Computed values

r2SCAN predicts that scandium niobium carbide (ScNb3C4) (Cmmm) has an energy of formation of -0.7 eV per atom.

r2SCAN+U predicts that a neutral vanadium monovacancy in magnesium vanadium oxide (Mg2VO4) (I4_1/amd) (vanadium-rich environment) has a defect formation energy of 6.9 eV.

r2SCAN+rVV10 predicts that calcium cadmium selenide (CaCdSe2) (P-4m2) has an energy of formation of -1.3 eV per atom.

r2SCAN predicts that a (10-11)-oriented surface of tungsten tetraboride (WB4) (P6_3/mmc) has a surface energy of 3.0 J/m².

r2SCAN+D4 gives Cd2TeCl3 (P2_1/c) a net moment of 0.0 μB per atom.

r2SCAN+rVV10 gives the (110) surface of GeC6P2H18Cl4 (P21/c) a surface energy of 0.2 J/m².

r2SCAN+rVV10 gives barium zinc germanide (Ba2Zn5Ge3) (Ibam) an elongation of the equilibrium shape of 1.05, a flatness of the equilibrium shape of 1.001, a share of the equilibrium shape on its main form of face of 25 %, a mean surface energy of the equilibrium shape of 0.95 J/m², a formation energy of a 5 nm particle of -0.270 eV per atom and a sphericity of the equilibrium shape of 0.96.

r2SCAN gives Li4Fe3Ti3Nb2O16 (P1) a volume of 11 Å³ per atom.

r2SCAN gives ZnSiBi2 (I-42d) an energy of formation of 0.2 eV per atom.

r2SCAN predicts that Zr3SiO (Cmcm) has a net moment of 0.0 μB per atom.

r2SCAN+rVV10 gives RuSb7Te16F48 (P1) an energy of formation of -2.0 eV per atom.

r2SCAN predicts that the (10-17) surface of Ta2V3Os (R-3m) has a surface energy of 3.6 J/m².

HSE06 predicts that hexaindium heptasulfide (In6S7) (P2_1/m) has a computed band gap of 0.8 eV. As measured, it has a band gap of 0.64 eV (single crystal, electrical conductivity and Hall coefficient against temperature).

r2SCAN predicts that Ti12Ga3Ge (Pmmm) has a volume of 16 Å³ per atom.

r2SCAN, against HSE06's band edges predicts that Mo incorporated on the Ta sublattice in lithium tantalum niobium oxide (Li2TaNbO6) (R3) has a defect's donor level, below the conduction-band bottom of 1.44 eV, a defect's acceptor level, above the valence-band top of 3.82 eV, a defect's deepest level, from the nearer band edge of 1.44 eV, a peak of the defect's emission of 2.65 eV and a defect's classical barrier to capture of 1.75 eV.

r2SCAN gives thorium cobalt silicide (ThCoSi3) (I4mm) a shear modulus of 79 GPa and a Young's modulus of 199 GPa.